Computed values

Q: What does DFT (PBEsol) give for cubic Ir3 Rh1 (Pm3̄m)?
A: The density of states within about 0.2 eV of the Fermi level is 1.021 states/eV per atom.

Task: estimate the hybrid DFT (HSE06) result for the (010) surface of Fe2CoNi3 (Cmmm) (5.2 Å film).
Answer: density of states within about 0.2 eV of the Fermi level 0.350 states/eV per atom and largest spin moment on one atom 3.422 μB

Q: What does DFT (r2SCAN) give for the (10-10) surface of CaZnPb (P63mc) (12.2 Å film)?
A: The density of states within about 0.2 eV of the Fermi level is 0.398 states/eV per atom.

Task: estimate the PBEsol+SOC result for fcc Co.
Answer: density of states within about 0.2 eV of the Fermi level 1.143 states/eV per atom, largest spin moment on one atom 1.619 μB and largest orbital moment on one atom, in size 0.068 μB
Measurements on Co (cubic close-packed (fcc), nanocrystalline, Fm-3m) find an ordered moment of 1.8 μB (film, 21.6 nm, for Co, 300 K, SQUID magnetometry).

Q: What does hybrid DFT (HSE06) give for tetragonal Mo1 Ti5 Zn4 (1 1 0) (P4/mmm) (8.9 Å thick film)?
A: The density of states within about 0.2 eV of the Fermi level is 0.693 states/eV per atom.

Q: What does DFT (PBEsol) give for tetragonal As1 Ca1 H1 Mn1 (1 0 0) (P4/nmm) (3.8 Å thick film)?
A: The density of states within about 0.2 eV of the Fermi level is 0.706 states/eV per atom, the spin polarisation near the Fermi level is -48.62 % and the largest spin moment on one atom is 2.990 μB.

Task: estimate the DFT (r2SCAN) result for tetragonal Ag3 Pt2 (I4/mmm).
Answer: density of states within about 0.2 eV of the Fermi level 0.403 states/eV per atom

Task: estimate the hybrid DFT (HSE06) result for tetragonal Ca1 La4 N4 (0 0 1) (I4/m) (7.9 Å thick film).
Answer: density of states within about 0.2 eV of the Fermi level 0.290 states/eV per atom

Task: estimate the HSEsol+SOC result for tetragonal Ge1 Ni1 (0 0 1) (P4/nmm) (4.8 Å thick film) (remark: doubtful).
Answer: density of states within about 0.2 eV of the Fermi level 0.202 states/eV per atom

Q: What does rVV10 give for a two-dimensional (2D) nanosheet of monoclinic ordered HfSe₀.₅Te₁.₅ (Pm) (2-layer-thick film)?
A: The density of states within about 0.2 eV of the Fermi level is 0.190 states/eV per atom.

Q: What does HSE12s give for hexagonal Au2 Ga2 Hf1 La1 (112̄0) (P6̄m2) (8.9 Å thick film)?
A: The density of states within about 0.2 eV of the Fermi level is 0.642 states/eV per atom.

Task: estimate the OFR2 result for tetragonal ordered Mg₀.₈Zn₀.₂Ag (P4/mmm).
Answer: density of states within about 0.2 eV of the Fermi level 0.262 states/eV per atom

Task: estimate the DFT (PBEsol) result for tetragonal Al1 Mo1 Ni2 (1 1 0) (P4/mmm) (3.8 Å thick film).
Answer: density of states within about 0.2 eV of the Fermi level 0.827 states/eV per atom

Q: What does r2SCAN+D3(BJ) give for a two-dimensional (2D) nanosheet of rhombohedral F1 Ti1 (R3̄m) (thickness 1 layer)?
A: The density of states within about 0.2 eV of the Fermi level is 0.326 states/eV per atom.

Q: What does DFT (LDA) give for CrAl (P4/nmm)?
A: The density of states within about 0.2 eV of the Fermi level is 0.550 states/eV per atom and the mean Fermi velocity is 3.343 10⁵ m/s.

Task: estimate the DFT (PBEsol) result for hexagonal As1 N2 P1 V4 (112̄0) (P6̄m2) (6.0 Å thick film).
Answer: density of states within about 0.2 eV of the Fermi level 1.008 states/eV per atom

Task: estimate the r2SCAN+SOC result for orthorhombic Cu1 Mo5 Nb6 (0 0 1) (Immm) (20.2 Å thick film).
Answer: density of states within about 0.2 eV of the Fermi level 0.783 states/eV per atom

Q: What does HISS give for a (100) slab of Ge1 Ni3 (approximately 9 Å thick)?
A: The density of states within about 0.2 eV of the Fermi level is 0.357 states/eV per atom.

Q: What does DFT (r2SCAN) give for tetragonal Co3 Fe3 Ni1 (1 1 0) (I4mm) (6.9 Å thick film)?
A: The density of states within about 0.2 eV of the Fermi level is 0.782 states/eV per atom, the spin polarisation near the Fermi level is -63.35 % and the largest spin moment on one atom is 3.219 μB.

Task: estimate the r2SCAN+SOC result for orthorhombic ordered NbW₀.₅Mo₁.₅ (0 1 0) (Cmmm) (13.5 Å thick film) (remark: doubtful).
Answer: density of states within about 0.2 eV of the Fermi level 0.588 states/eV per atom

Task: estimate the mBEEF result for tetragonal La2 Sb1 (1 0 1) (P4/nmm) (16.4 Å thick film).
Answer: density of states within about 0.2 eV of the Fermi level 1.181 states/eV per atom

Task: estimate the DFT (PBEsol) result for the (11-20) surface of Sc2SbS (R-3m) (9.5 Å film).
Answer: density of states within about 0.2 eV of the Fermi level 0.397 states/eV per atom

Task: estimate the r2SCAN+rVV10 result for trigonal Al2 Ni2 Se5 (P3̄m1) (remark: not the ground state; doubtful).
Answer: density of states within about 0.2 eV of the Fermi level 0.382 states/eV per atom

Q: What does hybrid DFT (HSE06) give for tetragonal Ru5 Sn1 Ti4 (1 0 1) (P4/mmm) (9.0 Å thick film)?
A: The density of states within about 0.2 eV of the Fermi level is 0.281 states/eV per atom.